- Ga$_3$Al$_3$Sb$_2$PAs$_3$(010) (#8), 12.3 Å thick film: PET-OMat-S (machine-learned potential) surface energy 0.5 J/m2
- NaBTiO4 (I-4), (100) surface, 4.9 Å film: HISS electron affinity 0.9 eV
- tetragonal strontium titanium trioxide, cerium dopant on a strontium site, 1 out of 8: r2SCAN (remark: doubtful) net spin moment of the cell 0.408 μB, largest spin moment on one atom 0.902 μB
- TiTaMoAl (#99): r2SCAN formation energy -0.3 eV/atom
- Rb$_3$OI (#221), sulfur dopant on an iodine site, 1 out of 8: DD-RSH-CAM net spin moment of the cell 1 μB, largest spin moment on one atom 0.163 μB
- Ca$_3$IrAl$_3$Si$_2$(10$\bar{1}$0) (#189), 5.9 Å thick film: rMS-RPBEl density of states within about 0.2 eV of the Fermi level 1.161 states/eV per atom
- ordered GaAs$_{0.5}$Sb$_{0.5}$(100) (#31), 8.3 Å thick film: HSE06 computed band gap 1.4 eV; vs observed: bulk GaAs0.5Sb0.5 (alloy, F-43m): band gap 0.81 eV
- Sn2HgS3 (I4/mmm), neutral S-on-Sn antisite, 30-atom cell: r2SCAN mean outward shift of the defect site's first shell of neighbours 0.076 Å, largest shift of a host atom 0.409 Å
- Ba$_2$Au$_3$Cu (#69), neutral hydrogen at an interstitial site, cell size N$_{atoms}$ = 36: r2SCAN largest shift of a host atom 0.268 Å
- Ca2Pd2SnGe3 (Cm): r2SCAN density of states within about 0.4 eV of the Fermi level 0.317 states/eV per atom, energy of mixing from CaPdSn2 and CaPdGe2 in the Cmcm structure 14.41 meV/atom
- CaMgP(100) (#139), 6.1 Å thick film: r2SCAN surface energy 1.1 J/m2
- ordered LaTa$_{0.5}$Nb$_{0.5}$O$_4$ (#5): PBEsol volume 14 Å³/atom
- Ge$_2$SbSe$_3$ (#11): rVV10 (remark: without LO-TO splitting) highest zone-center phonon frequency 238 cm-1
- weberite-type calcium pyroantimonate, phosphorus dopant on an oxygen site (2-fold site), 1 out of 28: HSE06 computed widest gap near the Fermi level 1.627 eV, computed gap between filled and empty levels 1.627 eV, net spin moment of the cell 1 μB, largest spin moment on one atom 0.487 μB; vs observed: undoped Ca2Sb2O7 (weberite, Imma): band gap 3.9 eV
- Pd$_2$CuIn (#123), lithium dopant on a copper site, 1 out of 8: PBEsol+DMFT largest lasting moment of a d shell in the paramagnet 0.003 μB, largest instantaneous moment of a d shell 0.651 μB
- CuSiO$_3$ (copper(II) metasilicate) (#51): r2SCAN-L (remark: not the ground state) computed widest gap near the Fermi level 1.572 eV, computed gap between filled and empty levels 0.897 eV; vs observed: CuSiO3 (dehydrated dioptase, R-3): band gap 3.52 eV (powder, 300 K, UV-VIS reflectance)
- RbKFe2Se4 (C2), P substituting for Se (5-fold site), 1 in 16: WC computed widest gap near the Fermi level 0.234 eV, computed gap between filled and empty levels 0.000 eV
- KPbP (P63mc), C substituting for P, 12.5% C: PBEsol (remark: doubtful) net spin moment of the cell 0.333 μB, largest spin moment on one atom 0.182 μB
- NbPd3Zn2 (P4/mmm): PBEsol density of states within about 0.2 eV of the Fermi level 0.394 states/eV per atom, shear modulus (Hill average) 72.88 GPa, Young's modulus (Hill average) 193.0 GPa, elastic constant C11 296.5 GPa, elastic constant C12 100.1 GPa, elastic constant C13 157.9 GPa
- gamma-pentaniobium trisilicide, bismuth dopant on a silicon site, 1 out of 12: HSE06 (remark: doubtful: it includes the strain energy of another functional's geometry) substitution energy 2.8 eV
- Ti$_5$Ni$_3$ (#229): PBEsol formation energy -0.2 eV/atom
- Sc$_3$Hf$_2$NbN$_6$(010) (#12), 9.4 Å thick film: SevenNet-l3i5 (machine-learned potential) surface energy 2.3 J/m2
- BaPd$_5$ (#191), cesium dopant on a barium site, 1 out of 6: PBEsol substitution energy 3.1 eV
- VCr$_5$W$_2$ (#5): PBEsol (remark: doubtful: it relaxed to a cell whose proportions differ from the given one's by over 8%) computed band gap 0.0 eV